DFT results

When Co4P3Pt20Si [P4/mmm, tetragonal] is calculated with r2SCAN, the enthalpy of formation is -0.33 eV atom⁻¹.
When Ge4Mn3Pd [R3, rhombohedral] is calculated with r2SCAN (remark: the magnetic order is undecided), the site magnetic moment (max.) is 3.25 μ_B, the magnetic polarization J is 0.00 T, the Fermi-level spin polarization magnitude is 0.00 % and the energy of the lowest non-ferromagnetic order relative to the ferromagnetic state is -3.6 meV per magnetic atom.
When GaO2Tl [R32, rhombohedral] is calculated with r2SCAN, the shear modulus μ is 23 GPa and the tensile modulus is 62 GPa.
We ran r2SCAN on Al3C [R-3m] and found that its net magnetic moment μ is 0.00 μB per atom.
We ran RPBE on the (011) surface of RuSi [Pnma] (slab: large) and found that its RPBE-calculated hydrogen adsorption energy ΔE_H* is -0.28 eV.
When ZnBeTe2 [I-42d] is calculated with HSE06, the net magnetic moment μ is 0.00 μB per atom.
We ran r2SCAN+U+rVV10 on Cu2O12Si4Ti [C2/m, monoclinic] and found that its enthalpy of formation is -2.59 eV atom⁻¹.
When Ba7Cu4Ir4O24Sb [P1, triclinic] is calculated with r2SCAN+U, the enthalpy of formation is -1.77 eV atom⁻¹.
We ran r2SCAN on CoRu2Zn [P-6m2, hexagonal] and found that its mean atomic volume is 12.9 Å³/atom.
We ran HSE06 on TlHf3V8O24 [P1] and found that its site magnetic moment (max.) is 0.72 μ_B and its magnetic polarization J is 0.11 T.
When BRh6Ti2 [Fm-3m, cubic] is calculated with r2SCAN, the shear modulus μ is 121 GPa and the tensile modulus is 312 GPa.
When AuCNb2 [Cmcm, orthorhombic] is calculated with r2SCAN, the B0 is 215 GPa.
In the lab, O3Sb2 (Pccn) shows an optical gap of 3.3 eV (orthorhombic). We ran DD-RSH-CAM with spin-orbit coupling on orthorhombic O3Sb2 [Pccn, orthorhombic] and found that its computed E_gap is 3.87 eV.
In the lab, CaN2Sn (R-3m) shows a band gap of 2.3 eV (UV-vis diffuse reflectance). We ran QSGW with the vertex on CaN2Sn [R-3m, rhombohedral] and found that its quasiparticle band gap from QSGW including vertex corrections is 3.20 eV and its minimum direct band gap from QSGW with vertex corrections is 3.27 eV.
When Hf2MnN4Sc [P4/mmm, tetragonal] is calculated with r2SCAN, the theoretical density is 9.51 g/cc, the decomposition energy ΔEd (compound minus competing phases) is 9 meV per atom, the crystal binding energy relative to isolated atoms is 6.61 eV atom⁻¹ and the DOS(EF) is 0.23 per eV per atom.
When MgO2Zn [I4_1/amd, tetragonal] is calculated with an optimally tuned hybrid (PBE-based), the short-range HFX fraction αSR (tuned) is 28.7 % and the mean-square spread of the Wannier orbital chosen for optimal tuning is 0.88 Å².